We ran r2SCAN+SOC on a neutral Pt-on-Au antisite (site 2 of 3) in PtAu2Cu3 (space group C2/m) (36-atom cell) and found that its density of states within about 0.4 eV of the Fermi level is 0.318 states/eV per atom.

When Pt₃Rh (space group R3̄m) is calculated with mBEEF (remark: doubtful: it includes the strain energy of another functional's geometry), the formation energy is 0.01 eV/atom.

When a sheet of Ni5GaSe2 (space group I4/mmm) (1 layer) is calculated with rVV10, the work function is 4.86 eV.

We ran r²SCAN on Pt substituting for Pd (site 2 of 4) in HfPd9Zn2 (space group P4/mmm) (1 in 36) and found that its density of states within about 0.4 eV of the Fermi level is 0.761 states/eV per atom.

When MoN (space group P6₃/mmc) is calculated with MS2, the density of states within about 0.4 eV of the Fermi level is 0.386 states/eV per atom.

We ran HSE06 on the (001) face of CoLaC (space group P2₁/c) (11.1 Å slab) (remark: doubtful: it includes the strain energy of another functional's geometry) and found that its surface energy is 1.34 J/m2.

We ran HSE06 on substitutional Mg on the Cd site (MgCd) in orthorhombic CdP₂ (1 of 8 replaced) and found that its substitution energy is -0.79 eV.

When neutral Au on the Na site (AuNa) in In₂AuNa₃ (space group Fd3̄m) (24-atom simulation cell, with respect to the elemental phases) is calculated with PET-OMAD-S (machine-learned potential), the formation energy is 0.34 eV.

We ran PBEsol on a (101) film of NbIr (about 9 Å thick) and found that its calculated band gap is 0.00 eV.

We ran PBEsol on the (110) face of Pd₄TaMg₃ (space group P4/mmm) (6.2 Å slab) and found that its surface energy is 1.57 J/m2.

We ran r2SCAN+D3(BJ) on a sheet of SnZrHfS₆ (space group R3) (2 layers thick) and found that its cleavage energy is 0.32 J/m2.

When Pb₂SiGeO₆ (space group Fm3̄m) is calculated with MS2, the formation energy is -1.69 eV/atom.

We ran r²SCAN on the (100) surface of NbCoP (space group Pnma) (9.1 Å film) and found that its work function is 4.73 eV.

When the (110) face of Zn₃CoTi₄ (space group P4/mmm) (4.3 Å slab) is calculated with PBEsol, the surface energy is 1.94 J/m2.

We ran r²SCAN on PdRu₆Nb₅ (space group Immm) and found that its volume is 15.6 Å³/atom.

We ran r²SCAN on a neutral missing Hf atom (VHf) in SnPd₉Hf₂ (space group P4/mmm) (24 atoms per supercell) and found that its mean outward shift of the defect site's first shell of neighbours is -0.016 Å and its largest shift of a host atom is 0.165 Å.

We ran r²SCAN on the (010) face of Pt₂Y₇Se₂ (space group Imm2) (7.5 Å slab) and found that its calculated band gap is 0.00 eV.

We ran HSE06 on a (110) film of YMg₅Ba₄ (≈12-Å-thick layer with the outermost Ba substituted by Sr, indices in the ordered crystal's lattice basis) and found that its calculated band gap is 0.00 eV.

We ran PBEsol on the (112̄0) face of Y₂CF₂ (space group P3̄m1) (5.4 Å slab) and found that its surface energy is 1.72 J/m2.

When a sheet of Bi2SbGaTe6 (space group Pm) (1 layer) is calculated with rVV10, the formation energy is -0.07 eV/atom.

When MoNb₃CN₂ (space group Immm) is calculated with WC, the density of states within about 0.2 eV of the Fermi level is 0.401 states/eV per atom.

We ran PET-OMat-S (machine-learned potential) on the (101̄0) face of AlCoHf (space group P6̄2m) (11.8 Å slab) and found that its surface energy is 1.96 J/m2.

We ran PBEsol on a neutral missing Al atom (VAl) in AlGa₈Sc₂ (space group P4/mmm) (44-atom simulation cell, with respect to the elemental phases) (remark: doubtful) and found that its formation energy is 0.21 eV.

When substitutional Hf on the Gd site (HfGd) (6-fold site) in RuGd₇I₁₂ (space group R3̄) (1 of 14 replaced) is calculated with r²SCAN, the substitution energy is 2.84 eV.

We ran LAK on cubic Hf₃N₄ (space group I4̄3d) and found that its calculated widest gap near the Fermi level is 1.599 eV and its calculated gap between filled and empty levels is 1.599 eV. As measured, Hf3N4 (I-43d) has a band gap of 2.05 eV (soft X-ray absorption and emission spectroscopy).

When substitutional Cu on the Ru site (CuRu) (site 2 of 5) in Ni₃Ru₅ (space group P3m1) (Cu doping level: 20%) is calculated with PBEsol, the density of states within about 0.4 eV of the Fermi level is 1.266 states/eV per atom, the spin polarisation near the Fermi level is -14.35 %, the net spin moment of the cell is 0.813 μB and the largest spin moment on one atom is 0.443 μB.

We ran OFR2 on FeAl5 (space group Pmma) and found that its density of states within about 0.4 eV of the Fermi level is 0.360 states/eV per atom.

When the (110) face of inverse Heusler GaCoMn₂ (space group F4̄3m) (8.0 Å slab) is calculated with HISS (remark: doubtful), the work function is 4.57 eV.

We ran HSE06 on substitutional Ta on the Nb site (TaNb) (next to 2 Hf, 10 Nb and 2 Ti) in Nb₆TiHf (space group Cmmm) (1 of 24 replaced) (remark: doubtful: it includes the strain energy of another functional's geometry) and found that its substitution energy is -0.07 eV.

When the (001) surface of Ca4IrZn (space group C2/c) (11.0 Å film) is calculated with PBEsol, the density of states within about 0.2 eV of the Fermi level is 0.807 states/eV per atom.

When a neutral missing Nb atom (VNb) in SnNi₂Nb (space group Fm3̄m) (32 atoms per supercell) is calculated with OFR2 (remark: doubtful), the density of states within about 0.4 eV of the Fermi level is 0.578 states/eV per atom.

When the (110) face of Zr₃Te (space group P4/mmm) (10.5 Å slab) is calculated with SCAN+rVV10, the density of states within about 0.2 eV of the Fermi level is 1.034 states/eV per atom.